## Ga4AlAsSb4(010) surface (space group Cm), slab thickness = 8.5 Å
HISS results
calculated Eg^dir: 1.724 eV

## KCuTe(11-20) surface (space group P-6m2), slab thickness = 6.6 Å
HISS results
calculated Eg^dir: 2.683 eV

## AgGaTe2(010) surface (space group P2_1/c), slab thickness = 8.2 Å
SOGGA results
calculated Eg^dir: 1.248 eV
experiment: bulk AgGaTe2 (I-42d): band gap = 1.32 eV

## Mg2NF (space group I41/amd), (001) surface, 5.0 Å film
DFT-PBEsol results
calculated Eg^dir: 1.633 eV

## BaMg2O3(100) surface (space group Immm), slab thickness = 5.3 Å
DFT-HSE06 results
calculated Eg^dir: 3.174 eV

## RbBi2Br7(110) surface (space group P-1), slab thickness = 12.7 Å
HISS results
calculated Eg^dir: 3.488 eV

## NaAuC2(110) surface (space group P4/mmm), slab thickness = 5.3 Å
DFT-HSE06 results
calculated Eg^dir: 3.101 eV

## RaF2 (space group Fm-3m), (110) surface, 4.5 Å film
DFT-PBEsol results
calculated Eg^dir: 5.506 eV